Simulation summary

At the DFT (PBEsol) level, cubic Bi3AlN4 in P-43m (remark: doubtful: it includes the strain energy of another functional's geometry) shows an energy of formation of 0.4 eV per atom.
At the r²SCAN+D3(BJ) level, trigonal W4S3Se5 in P3m1 (under uniaxial strain of +1.5% in the [0001] direction) shows a hole mass (harmonic mean over directions) of 0.864 m_e, an energy relative to the unstrained cell of 0.580 meV/atom and a uniaxial stress, positive in tension of 0.709 GPa.
According to DFT (PBEsol), orthorhombic FeCo3 in Pmmm (+2% uniaxial deformation along [010], cell otherwise fixed) has a density of states within about 0.2 eV of the Fermi level of 0.992 states/eV per atom, a mean Fermi velocity of 3.093 10⁵ m/s, a spin polarisation near the Fermi level of -60.66 %, a largest spin moment on one atom of 2.471 μB, an energy relative to the unstrained cell of 3.610 meV/atom and a uniaxial stress, positive in tension of 5.661 GPa.
According to DFT (PBEsol), Pd3Ir in C2/c (on the lattice of Pd3Ni) has a density of states within about 0.2 eV of the Fermi level of 1.387 states/eV per atom.
At the MACE-MPA-0 (machine-learned potential) level, orthorhombic CoAgSi2 in Pmn21 (remark: without LO-TO splitting) shows a top optical phonon of 366 cm⁻¹.
In experiments on unstrained GaP (F-43m), the volume is 20.24 Å³/atom (diffraction). At the PET-MAD-S 1.6 (machine-learned potential) level, wurtzite GaP in P63mc (-1% biaxial strain in the (0001) plane) shows a volume of 20 Å³ per atom.
At the DFT (PBEsol) level, monoclinic Ga3AlAs4 in Cm (under uniaxial strain of +4.5% in the [001] direction) shows a lattice constant a of 13.38 Å, a lattice constant b of 7.960 Å, a lattice constant c of 10.02 Å, a density of 4.743 g/cm³, a mean distance to the nearest neighbour of 2.464 Å and a shortest distance from Ga to its first shell of neighbours of 2.462 Å.
According to r²SCAN+D3(BJ), hexagonal Mo2SSe3 in P-6m2 has an energy of formation of -0.8 eV per atom.
At the rev-vdW-DF2 level, Ge2As2Te5 in P-3m1 (-0.8% biaxial strain in the (0001) plane) (remark: doubtful: the gap is so narrow that the bands may be inverted) shows a hole mass (harmonic mean over directions) of 0.116 m_e.
At the MACE-MPA-0 (machine-learned potential) level, tetragonal Pb2NbSnO6 in P4/mmm shows a volume of 14 Å³ per atom.
When NiSi (Pnma) is measured, the volume is 12.09 Å³/atom (diffraction). At the PET-MAD-S 1.6 (machine-learned potential) level, B20 nickel monosilicide in P213 shows a volume of 11 Å³ per atom.
According to r²SCAN+SOC, tetragonal W7Re in P-4m2 (remark: doubtful: it includes the strain energy of another functional's geometry) has an energy of formation of 0.1 eV per atom.